DFT results

Ba3Mn2S6 in I4/mmm; DFT (r2SCAN); magnetic moment per atom: 0.75 μB/atom
Cu₄Hg in No. 87; HISS; calculated electronic band gap: 0.00 eV
In₃AlGeO₈ in No. 8; DFT-PBEsol; ΔEf: -1.81 eV atom⁻¹
Mo5Al in P2/m; DFT (r2SCAN); density of states N(E) averaged over approximately EF ± 0.4 eV: 0.813 states/eV per atom
WRuCoPt in Pmmm, on the lattice of WRuCoNi; DFT (r2SCAN); ⟨dNN⟩: 2.587 angstrom; mean Pt-site bond distance (CN = 12): 2.605 angstrom
Ga₃PSb₂ in No. 119; DFT-PBEsol (remark: without LO-TO splitting); top zone-centre optical mode: 315 cm-1
Re₅V₃ in No. 123; PET-OMat-S (machine-learned potential); bulk modulus K: 285 GPa
GeBiSe₃ in No. 162; r²SCAN+D3(BJ); density ρ: 6.152 g/cm^3; ⟨dNN⟩: 2.490 angstrom; a-axis length: 6.864 angstrom; c-axis lattice parameter: 6.861 angstrom; average distance between Ge and its 4 nearest neighbours: 2.372 angstrom
FeKO₃ in No. 146; hybrid DFT (HSE06); calculated electronic band gap: 2.52 eV
PdAg in C2/m; DFT (r2SCAN); density ρ: 11.12 g/cm^3; ⟨dNN⟩: 2.796 angstrom; a-axis length: 9.374 angstrom; unit-cell parameter b: 2.838 angstrom; c-axis lattice parameter: 4.891 angstrom; β (conventional cell): 100.3 degrees
Ga₂Cu₂SeSTe₂ in No. 5; HISS; volume per atom: 23.6 Å³ per atom
Cs2KCoH6 in Fm-3m; DFT (LDA); bulk modulus K: 29 GPa
YGaInP₃ in No. 186; DFT (r2SCAN); hole conductivity effective mass (directional harmonic mean): 0.337 mₑ
SnZnHf₄N₂ in No. 187; hybrid DFT (HSE06); density of states N(E) averaged over approximately EF ± 0.2 eV: 0.270 states/eV per atom
TlNaCdSnS4 in I-4; PET-OMAD-S (machine-learned potential) (remark: without LO-TO splitting); top zone-centre optical mode: 344 cm-1
SiC in No. 187, +1% axial strain in the [112̄0] direction; vdW-DF3-opt1; volume per atom: 13.7 Å³ per atom; vs measured: unstrained SiC (R3m): volume 10.33 Å³/atom (diffraction)
AlIn₄PSb₄ in No. 160; DFT (r2SCAN); bulk modulus K: 48 GPa
InGaOs in No. 107; DFT-PBEsol; calculated electronic band gap: 0.00 eV
rutile GeO₂ in No. 136, +3% shear deformation between [001] and [100]; DFT (r2SCAN) (remark: without LO-TO splitting); top zone-centre optical mode: 854 cm-1; vs measured: unstrained GeO2 (rutile, P42/mnm): highest zone-centre phonon 870 cm⁻¹ (B2g Raman)
Ga₂MgCa in No. 225; DFT (LDA) (remark: doubtful: it includes the strain energy of another functional's geometry); ΔEf: -0.36 eV atom⁻¹
YLa₂F₃Br₆ in No. 12; PET-MAD-S 1.6+D3(BJ) (machine-learned potential) (remark: doubtful: it relaxed to a cell whose proportions differ from the given one's by over 8%); volume per atom: 29.0 Å³ per atom
In4GeSb2Te in I-42m; PET-MAD-S 1.6+D3(BJ) (machine-learned potential); volume per atom: 33.2 Å³ per atom
Pd₂YAl in No. 123; hybrid DFT (HSE06); volume per atom: 17.8 Å³ per atom
Ag₃Hg₂ in No. 12; SOGGA; volume per atom: 18.0 Å³ per atom
WTiHf in No. 74; vdW-DF3-opt2 (remark: doubtful: it includes the strain energy of another functional's geometry); ΔEf: -0.02 eV atom⁻¹
FeMoV₂ in No. 225; RPA@PBEsol (remark: doubtful: it includes the strain energy of another functional's geometry); ΔEf: -0.12 eV atom⁻¹
Ag₂PbSiS₃Se in No. 1; PET-OMAD-S (machine-learned potential) (remark: without LO-TO splitting); top zone-centre optical mode: 494 cm-1
Pt₂Na₄S₂TeSe in No. 8; PET-OMAD-S (machine-learned potential); volume per atom: 22.4 Å³ per atom
CoSnF6 in R-3; DFT-PBEsol; ΔEf: -2.16 eV atom⁻¹
Hf₂S in No. 194, +1.5% biaxial (0001) strain at constant perpendicular cell length; rev-vdW-DF2; density of states N(E) averaged over approximately EF ± 0.2 eV: 0.452 states/eV per atom; strain energy: 7.390 meV atom⁻¹; average in-plane stress (σxx + σyy)/2 (tensile > 0): 4.161 GPa
Au₃AsTe₄ in No. 121; DFT (r2SCAN); density ρ: 7.960 g/cm^3; ⟨dNN⟩: 2.706 angstrom; a-axis length: 6.280 angstrom; c-axis lattice parameter: 12.44 angstrom; mean Au-site bond distance (CN = 4): 2.707 angstrom
CuSi in Immm, at 5 GPa; DFT (r2SCAN); maximum first-shell Cu–neighbour separation r_max: 2.704 angstrom; (V − V0)/V0: -3.710 %